First-principles data

Ga2Al2P3As (R3m, no. 160), (11-20) facet, 3.9 Å film | LDA | calculated minimum direct band gap 2.058 eV
ordered Mg0.5Cd0.5Te (R3m, no. 160), (11-20) facet, 4.6 Å film | PBE+D4 | calculated minimum direct band gap 2.419 eV
CdZn2S2Se (Imm2, no. 44), (100) facet, 4.0 Å film | revPBE | calculated minimum direct band gap 2.764 eV
LaYO3 (P3m1, no. 156) | HSE06@PBE | calculated minimum direct band gap 6.224 eV
3C-SiC (F-43m), (110) surface, 13.9 Å film, hydrogen-capped | HSE | calculated minimum direct band gap 2.691 eV [measured: bulk SiC (3C, F-43m): smallest direct gap 6.0 eV (298 K)]
BiSeI (Pnma, no. 62), (010) facet, 4.2 Å film | HSE | calculated minimum direct band gap 2.813 eV [measured: BiSeI (Pnma): smallest direct gap 1.39 eV (film, room-temperature photoluminescence peak)]
ordered AlAs0.5Sb0.5 (R3m, no. 160), (11-20) facet, 4.2 Å film | GGA-PBEsol | calculated minimum direct band gap 1.780 eV
monoclinic Cu2GeS3, (010) facet, 5.6 Å film | HSEsol | calculated minimum direct band gap 1.354 eV [measured: bulk Cu2GeS3 (Cc): band gap 1.65 eV (powder, 295 K, quantum-efficiency edge)]
K2MgCl4 (I4/mmm, no. 139), (100) facet, 7.4 Å film | GGA-PBEsol | calculated minimum direct band gap 4.571 eV
Bi3SbTe6 (Cm, no. 8), 2D sheet, 2 layers | HSE06@PBE | calculated minimum direct band gap 0.801 eV
PtPdTe4 (P21/c), (001) surface, 6.6 Å film | HSE | calculated minimum direct band gap 0.817 eV
Ag3PS4 (Pmn21, no. 31) | PBE0@PBE | calculated minimum direct band gap 3.012 eV [measured: band gap 2.43 eV (powder, diffuse reflectance)]